DFT results

Task: estimate the r2SCAN meta-GGA result for CrRu in Pmma.
Answer: volume 13 Å3/atom

Task: estimate the vdW-DF3-opt2 result for ordered Ga2SiAsTe0.5Se1.5 in P3m1.
Answer: volume 25 Å3/atom

Task: estimate the BEEF-vdW result for BaOs4B4 in P42/n.
Answer: volume 13 Å3/atom

Q: What does r2SCAN meta-GGA give for BeCdZn2P4 in P21?
A: The volume is 17 Å3/atom.

Task: estimate the DFT (PBEsol) result for CsGaSi7Te12 in P1.
Answer: volume 44 Å3/atom

Q: What does r2SCAN+rVV10 give for CuAlGe2P4 in I-4?
A: The volume is 19 Å3/atom.

Q: What does r2SCAN+rVV10 give for Li3SrNiBi5 in C2/m?
A: The volume is 25 Å3/atom.

Q: What does r2SCAN meta-GGA give for Sm3Os in Pnma?
A: The volume is 28 Å3/atom.

Task: estimate the r2SCAN meta-GGA result for ScZr2N3 in Pnnm.
Answer: volume 12 Å3/atom

Task: estimate the HSE06 hybrid DFT result for Mg3Ga3N5 in P2/m.
Answer: volume 12 Å3/atom

Task: estimate the r2SCAN meta-GGA result for Sr4Re6O19 in I23.
Answer: volume 14 Å3/atom

Task: estimate the DFT (PBEsol) result for BaNb3O6 in P-62m.
Answer: volume 15 Å3/atom
Experiment gives BaNb3O6 (R3m) a volume of 13.19 Å³/atom (diffraction).